crystal & symmetry & system & functional & result & measured \\
\hline
Cu$_4$Ag$_3$Sn$_3$ & P3m1, trigonal & -1.5% biaxial strain in the (0001) plane & SevenNet-l3i5 (machine-learned potential) & atomic volume 19.1 A^3/atom & - \\
InAl$_2$GaAs$_2$Bi$_2$ & Cm, monoclinic & - & SCAN+rVV10 & reflectance at 589 nm 42.37 %; index of refraction at 589 nm 4.338; k (589 nm) 1.271; index of refraction at 193 nm 0.982; k (193 nm) 2.365 & - \\
CaCd2P2 & P-3m1 & +2% biaxial strain in the (0001) plane, other dimensions held & DFT-PBEsol & ⟨d$_{NN}$⟩ 2.713 Å; shortest Cd–X distance (X in the first shell) 2.639 Å; maximum first-shell bond length around cadmium 3.164 Å & - \\
Ta$_4$Pd & I4/m, tetragonal & - & DFT-r2SCAN & ρ 15.77 g/cc; ⟨d$_{NN}$⟩ 2.817 Å; lattice parameter a 7.184 Å; cell length c 3.387 Å; mean Pd-site bond distance (CN = 8) 2.850 Å & - \\
Co2B & Pnma & - & DFT-r2SCAN & D(E) averaged from about 0.4 eV below to about 0.4 eV above E$_F$ 0.814 states/eV per atom; spin polarisation near the Fermi level -47.56 %; largest local magnetic moment (spin contribution) 1.398 Bohr magnetons; ΔE relative to I4/mcm 94.28 meV/atom & Co2B (I4/mcm): ordered moment = 0.764 μB (for Co, saturation magnetization) \\
Ti$_4$Ru$_2$CoCu & Amm2, orthorhombic & - & DFT-PBEsol & computed energy band gap 0.00 eV & - \\
C$_8$H$_9$NOS & P$\bar{1}$, triclinic & - & HSE06+D3 & maximum first-shell bond length around sulfur 1.666 Å & - \\
Cs$_2$PuO$_2$Br$_4$ & C2/m, monoclinic & - & DFT-PBEsol & atomic volume 31.9 A^3/atom & - \\